According to r²SCAN+rVV10, a sheet of Hf2Ti2SnS10 has an electron affinity of 5.70 eV.
At the PBEsol level, NaLi2Rh3S6 [No. 148] shows a mean electron effective mass of 0.38 m_e.
According to PBEsol, Mo_Zn in LiNbO3-type ZnTiO3 (1 of 8 replaced) has a substitution energy of 1.10 eV.
According to PBEsol, Hf5ZrCo4 [No. 123] has a formation energy of -0.30 eV/atom.
At the PBEsol+D3(BJ) level, a sheet of Ga2TeS [C2/m] (2 layers) shows a calculated band gap of 1.02 eV.
According to r²SCAN, WMo3P6As2 [No. 8] has a lattice constant a of 11.36 Å, a lattice constant b of 3.188 Å and a lattice constant c of 10.15 Å.
According to vdW-DF3-opt1, neutral V_Hf (14-fold site) in Hf4CuZn3 [No. 123] (32-atom cell, chemical potentials of the pure elements) (remark: doubtful: it includes the strain energy of another functional's geometry) has a formation energy of 2.07 eV.
At the r²SCAN level, IrPdGe2 [No. 31] shows a lattice constant a of 3.638 Å, a lattice constant b of 5.565 Å, a lattice constant c of 6.235 Å, a density of 11.68 g/cm³, a mean distance to the nearest neighbour of 2.463 Å and a shortest distance between two atoms of 2.437 Å.
At the r²SCAN level, LaLuW3O12 [No. 9] shows an onset of strong absorption (10 per μm) of 4.440 eV, a reflectance at 589 nm of 13.81 %, a refractive index at 589 nm of 2.183, an extinction coefficient at 589 nm of 0.000, a refractive index at 193 nm of 2.087 and an extinction coefficient at 193 nm of 1.050.
According to HSE06, the (010) facet of Ga3Al2PAs4 [No. 8] (6.0 Å thick film) has an electron affinity of 4.75 eV.
At the PBEsol+DMFT level, a (110) surface slab of Rb2MnCu2Te4 (film thickness ~8 Å, plane indexed on the ordered lattice) shows a largest lasting moment of a d shell in the paramagnet of 3.887 μB and a largest instantaneous moment of a d shell of 4.044 μB.
At the PBEsol level, the (100) facet of Ta5Mo4 [No. 139] (4.8 Å thick film) shows a density of states within about 0.2 eV of the Fermi level of 1.495 states/eV per atom.
According to HISS, the (010) facet of Hf3Rh2CuGaAl2 [No. 38] (6.2 Å thick film) has a calculated band gap of 0.00 eV.
According to r²SCAN, a neutral V vacancy (site 1 of 7) in V13Pd3 [Amm2] (32-atom cell) has a density of states within about 0.4 eV of the Fermi level of 1.071 states/eV per atom.
At the LDA level, vanadium on the titanium site (next to 3 Al, 12 Mn and 1 Ti) in Ti3Mn8Al [No. 156] (1 of 9 replaced) (remark: doubtful: it includes the strain energy of another functional's geometry) shows a substitution energy of 0.60 eV.
At the PBEsol level, PdAu5Cu4 [No. 65] shows a longitudinal speed of sound in a polycrystal of 3.914 km/s, a transverse speed of sound in a polycrystal of 1.716 km/s and an elastic Debye temperature of 236.4 K.
At the HSE06 level, a neutral N vacancy (next to 2 Hf and 3 Zr) in Hf4Zr3N8 [C2/m] (30-atom cell) shows a density of states within about 0.4 eV of the Fermi level of 0.189 states/eV per atom.
According to LDA, the (100) facet of YRuZn2 [No. 139] (8.0 Å thick film) has a density of states within about 0.2 eV of the Fermi level of 0.685 states/eV per atom.
According to r²SCAN, HfGe6C7 [No. 44] has a volume of 12.5 Å³/atom.
According to r²SCAN, Ta2NbW3Mo6 [Immm] has a formation energy of -0.13 eV/atom.
At the r²SCAN level, the (110) facet of Co2PtPd [No. 123] (3.7 Å thick film) shows a work function of 5.00 eV.
At the PET-MAD-S 1.6 (machine-learned potential) level, neutral H_i in GeSi4C2 [No. 8] (42-atom cell, chemical potentials of the pure elements) shows a formation energy of 1.15 eV.
At the r²SCAN level, Lu_Sc (next to 2 In and 10 Sc) in Sc7In [No. 225] (1 of 28 replaced) shows a lattice constant a of 9.201 Å, a mean distance from the doped site to its 12 nearest neighbours of 3.273 Å and a change in volume per atom of 0.540 %.
According to SevenNet-0 (machine-learned potential), NaSe [No. 194] has a formation energy of -0.83 eV/atom. Experiment gives NaSe (P63/mmc) a formation enthalpy of -193.9 kJ/mol (reaction calorimetry in liquid ammonia).
At the PBEsol level, VZn3Pt5 [No. 44] shows a volume of 14.3 Å³/atom.
According to HSE06, the (001) facet of HfTa2Nb2C5 [No. 12] (10.0 Å thick film) (remark: doubtful: it includes the strain energy of another functional's geometry) has a surface energy of 2.69 J/m2.
At the r²SCAN level, a neutral Au interstitial in Au2Zn3Sn2 [P63/mmc] (42-atom cell) (remark: doubtful: a label or description may not fit the structure that was computed) shows a largest shift of a host atom of 2.506 Å.
At the HSE06 level, YSeO3F [No. 11] shows a mean distance from Y to its 7 nearest neighbours of 2.292 Å.
At the r²SCAN level, Cu substituting for Al in zinc-blende AlAs [F-43m] (1 in 16) shows a substitution energy of 2.82 eV.
According to r²SCAN, Zr_Nb in HfNbCuSi2 [No. 12] (1 of 6 replaced) has a density of states within about 0.4 eV of the Fermi level of 0.281 states/eV per atom.
At the PBEsol level, In2AsPS2 [Pm] shows a density of 5.353 g/cm³, a mean distance to the nearest neighbour of 2.528 Å, a mean distance from As to its 3 nearest neighbours of 2.513 Å and a mean distance from P to its 3 nearest neighbours of 2.476 Å.
According to LDA, the (11-20) surface of Li4SrAs2 [R-3m] (8.7 Å film) has a calculated smallest direct gap of 1.060 eV.